Computed values

With r2SCAN, we obtain for CdCN2 in R-3m, rhombohedral (under biaxial strain of +0.8% in the (11-20) plane) a volume of 13.4 Å^3/atom. When unstrained CdCN2 (R-3m) is measured, the volume is 13.10 Å³/atom (diffraction).

Calculations on intermetallic Sc2CoAg in P4/mmm, tetragonal with HSE12s yield a near-Fermi-level density of states (DOS, window half-width ≈ 0.2 eV) of 0.450 states/eV per atom, a spin polarisation of the electronic states near the Fermi level of 29.81 %, a shear modulus (VRH average) of 46.96 GPa, an E_Hill of 118.3 GPa, a C11 of 142.7 GPa and a C12 of 54.80 GPa.

Calculations on mercury zinc selenide (HgZn5Se6) in C222, orthorhombic with r2SCAN yield a lowest zone-centre optic mode frequency (negative when imaginary) of 37.53 cm⁻¹.

With PBEsol, we obtain for sodium strontium indium bromide (NaSr2InBr6) in R3, rhombohedral a C33 of 22.14 GPa, a C44 of 7.28 GPa, a Hill-averaged Poisson ratio of 0.378, a polycrystalline P-wave velocity of 2.675 km/s, an isotropic aggregate VS of 1.185 km/s and a ΘD (elastic) of 121.2 K.

With HSE06, we obtain for Mg2CdZnTe4 in Cm (+0.75% uniaxial strain along [010]) a theoretical minimum direct band gap of 2.311 eV.

With optB86b-vdW, we obtain for ordered Y3Al0.5Ga0.5N in Fm-3m, cubic a volume of 21.2 Å^3/atom.

Calculations on lithium manganese chloride (LiMnCl6) in C2/m, monoclinic with r2SCAN+rVV10 yield a volume of 22.1 Å^3/atom.

With r2SCAN, we obtain for ordered Bi2AsTe0.5Se1.5 in Cm, monoclinic a density of 7.481 g/cm³, a mean distance to the closest neighbouring atom of 2.699 angstrom, a lattice constant a of 11.57 angstrom, a lattice parameter b of 4.191 angstrom, a lattice constant c of 13.43 angstrom and a conventional-cell β of 112.9 °.

Calculations on Mg5CdS3Se3 in Pmm2 with PET-OMat-S (machine-learned potential) yield a volume of 19.9 Å^3/atom.

With r2SCAN+rVV10+SOC, we obtain for tantalum niobium tungsten carbide (TaNb3W2C3) in P3m1, trigonal a near-Fermi-level density of states (DOS, window half-width ≈ 0.2 eV) of 0.359 states/eV per atom.

With OFR2, we obtain for TiPdNiSn in F-43m a volume of 15.1 Å^3/atom.

Calculations on In4GaN5 in I-4 with r2SCAN (remark: without LO-TO splitting) yield a highest optical phonon frequency at Γ of 614 cm⁻¹.

With r2SCAN-L, we obtain for Y2O2Te in P-3m1, trigonal an E_f of -3.09 eV per atom.

Calculations on YVN2 in R-3m (on the lattice of YTaN2) with PBEsol+DMFT yield a maximum long-time d-shell magnetic moment in the paramagnetic phase of 1.057 μB, a largest instantaneous d-shell magnetic moment of 1.962 μB and a quasiparticle mass renormalisation of 2.301.

With HSE06, we obtain for Ba4C3F in Pm-3m, cubic (using the Ba4O3F cell parameters) a near-Fermi-level density of states (DOS, window half-width ≈ 0.2 eV) of 0.981 states/eV per atom.

Calculations on Li2TlSb in Fm-3m with r2SCANh yield a theoretical minimum direct band gap of 0.815 eV.

With MACE-MPA-0 (machine-learned potential), we obtain for intermetallic Ag2Co5 in I4/mmm, tetragonal a volume of 13.0 Å^3/atom.

With WC, we obtain for NaScSeTe in R3m a conduction-band effective mass of 0.60 m0.

With HSE06, we obtain for beryllium zinc cadmium selenide (BeZnCd4Se6) in Cm, monoclinic (remark: without LO-TO splitting) a highest optical phonon frequency at Γ of 445 cm⁻¹.

Calculations on titanium zirconium tin sulfide (TiZrSnS6) in Cm, monoclinic (under biaxial strain of +1.6% in the (001) plane) with rVV10 yield a strain energy per atom of 2.948 meV per atom and an average in-plane stress (tensile positive) of 1.272 GPa.

With HSE12s, we obtain for MgBaB2O5 in C2, monoclinic a conduction-band effective mass of 0.53 m0.

Calculations on Lu2S2Te in Immm, orthorhombic with PET-OMat-S (machine-learned potential) yield an E_f of -1.83 eV per atom.

With r2SCAN, we obtain for Co2CaGeP in I4mm, tetragonal an ab-plane electron-phonon resistivity at 300 K of 22.64 micro-ohm cm, a phonon-limited resistivity along the c axis at 300 K of 15.84 micro-ohm cm, an electron-phonon mass enhancement parameter λ of 0.218 and an electron mean free path (EMFP) at 300 K of 8.123 nm.

With PBEsol, we obtain for ordered Ga0.5Al0.5As0.75Sb0.25 in Cmm2, orthorhombic a bulk modulus K of 65 GPa.